Calculated properties

antifluorite sodium sulphide by PBE+D3 -> lattice constant a 6.440 Å; vs measured: a = 6.539 Å (antifluorite)
CrSi [P213] by AM05 -> lattice constant a 4.541 Å; vs measured: a = 4.62 Å (B20 (FeSi type))
chalcopyrite CuAlSe2 [I-42d] by OFR2 -> lattice constant a 5.556 Å, lattice constant c 11.000 Å; vs measured: a = 5.602 Å (chalcopyrite)
double perovskite Ca2InNbO6 by HSEsol -> lattice constant a 5.464 Å, lattice constant b 5.668 Å, lattice constant c 9.572 Å, cell angle β 124.97 degrees
Hg3AsS4Br [P63mc, No. 186] by PBE+D3 -> lattice constant a 7.510 Å, lattice constant c 9.161 Å; vs measured: a = 7.43, c = 9.364 Å (hexagonal)
MnGa4 [Im-3m] by r2SCAN+rVV10 -> lattice constant a 5.548 Å; vs measured: a = 5.596 Å (cubic PtHg4 type, 300 K, powder X-ray diffraction)
AgSbO3 [Fd-3m] by PBE0 -> lattice constant a 10.286 Å; vs measured: a = 10.27 Å (powder X-ray diffraction)
scheelite yttrium lithium fluoride by optB86b-vdW -> lattice constant a 5.178 Å, lattice constant c 10.756 Å; vs measured: a = 5.197, c = 10.735 Å